DFT results

Calculations on Li2Al2VO5 in P-1 with r2SCAN+U yield a calculated least direct gap of 3.51 eV. Calculations on SnV2I6 in P-3m1 with HSE06 yield a calculated least direct gap of 3.01 eV. With HSE06, we obtain for Tl₂CdO₂ in P-3m1 a calculated least direct gap of 2.04 eV. With r2SCAN, we obtain for Li₂HfN₂ in P6₃mc a calculated least direct gap of 3.09 eV. Calculations on Ba3GeO5 in I4/mcm with HSE06 yield a calculated least direct gap of 4.55 eV. With HSE06, we obtain for Ca₂SnGeTe₄ in R-3m a calculated least direct gap of 1.59 eV and a calculated band gap with spin-orbit coupling of 1.45 eV. Calculations on Sr₃SnTe₄ in R3m with HSE06 yield a calculated least direct gap of 1.18 eV and a calculated band gap with spin-orbit coupling of 1.05 eV. With HSE06, we obtain for BaMn(BO₃)₂ in R-3 a calculated least direct gap of 3.64 eV and a calculated band gap with spin-orbit coupling of 3.45 eV. With HSE06, we obtain for ZrSi₂N₄ in P-3m1 a calculated least direct gap of 2.33 eV. With HSE06, we obtain for KBa2ReO6 in P21/c a calculated least direct gap of 3.60 eV. In experiments on NaSbTe2 (alloy, Fm-3m), the band gap is 0.47 eV. With HSE06, we obtain for NaSbTe2 in Fd-3m a calculated least direct gap of 1.55 eV and a calculated band gap with spin-orbit coupling of 1.19 eV. With r2SCAN+rVV10, we obtain for HgAu₂SiTe₄ in P-4 a calculated least direct gap of 1.16 eV. Calculations on Ca₂SiO₄ (calcium orthosilicate) in Pna2₁ with HSE06 yield a calculated least direct gap of 6.09 eV. With HSE06, we obtain for Mg₇Zn₂As₂Te₆ in P-3m1 a calculated least direct gap of 1.61 eV. Calculations on TlErTe₂ in R-3m with HSE06 (remark: 4f levels left out) yield a calculated least direct gap of 2.01 eV and a calculated band gap with spin-orbit coupling of 0.83 eV. Measurements on Ca3N2 (α, anti-bixbyite, Ia-3) find a band gap of 1.55 eV. Calculations on Ca3N2 in R-3c with HSE06 yield a calculated least direct gap of 1.84 eV. Calculations on ZnBeSe₂ in I-42d with HSE06 yield a calculated least direct gap of 3.61 eV and a calculated band gap with spin-orbit coupling of 3.47 eV. With HSE06+D3, we obtain for LuAl₂Te₂S₂ in R-3m a calculated least direct gap of 2.75 eV, a calculated band gap with spin-orbit coupling of 2.10 eV, a density of 4.88 g/cm³ and an energy above competing phases of 59 meV/atom. With HSE06, we obtain for LuZnGaO₄ in P4₁22 a calculated least direct gap of 4.35 eV, a density of 7.49 g/cm³ and an energy above competing phases of 102 meV/atom. Calculations on MgTaIrZn in F-43m with HSE06 yield a calculated least direct gap of 1.95 eV and a calculated band gap with spin-orbit coupling of 1.43 eV. Experimentally, Cu2SiS3 (Cc) has a band gap of 2.56 eV (powder). Calculations on Cu2SiS3 in Cmc21 with HSE06 yield a calculated least direct gap of 2.63 eV. With HSE06, we obtain for orthorhombic perovskite erbium orthoaluminate (remark: 4f levels left out) a calculated least direct gap of 7.80 eV and a calculated band gap with spin-orbit coupling of 7.70 eV. As measured, MgSe (zinc blende, F-43m) has a band gap of 4.05 eV (300 K). Calculations on NiAs-type magnesium selenide with r2SCAN+rVV10 yield a calculated least direct gap of 3.30 eV. With HSE06, we obtain for ThOs₂P₂ in Pnma a calculated least direct gap of 0.75 eV and a calculated band gap with spin-orbit coupling of 0.59 eV. Experiment gives LuSBr (Pmmn) a density of 5.67 g/cm³ (FeOCl type, X-ray density). Calculations on LuSBr in Pmmn with HSE06 yield a calculated least direct gap of 3.98 eV, a density of 4.89 g/cm³ and an energy above competing phases of -22 meV/atom. Experimentally, WSeS (alloy, P63/mmc) has an optical gap of 1.77 eV (1 layer, micro-photoluminescence peak). Calculations on WSeS (tungsten sulfide selenide) in R3m with HSE06 yield a calculated least direct gap of 2.23 eV. Calculations on AgCuMgSiTe₄ in Pc with r2SCAN+rVV10 yield a calculated least direct gap of 1.32 eV. Experiment gives V2O5 (Pmmn) a smallest direct gap of 2.3 eV (powder, diffuse reflectance). Experiment gives V2O5 (shcherbinaite, Pmmn) a density of 3.36 g/cm³ (synthetic). With r2SCANh, we obtain for zeta-divanadium pentoxide in C2/m a calculated least direct gap of 2.99 eV, a density of 3.49 g/cm³ and an energy above competing phases of 30 meV/atom. With HSE06, we obtain for Si₄N₅ in C2/m a calculated least direct gap of 4.31 eV. Calculations on NaCuMgTe2 in P3m1 with HSEsol yield a calculated least direct gap of 1.91 eV, a calculated band gap with spin-orbit coupling of 1.73 eV, a density of 4.56 g/cm³ and an energy above competing phases of 5 meV/atom. Calculations on NaBa₂AgTe₂F₂ in P-4m2 with HSE06 yield a calculated least direct gap of 2.76 eV and a density of 5.52 g/cm³. With r2SCAN, we obtain for Tl₂HfO₃ in Pnma a calculated least direct gap of 1.86 eV.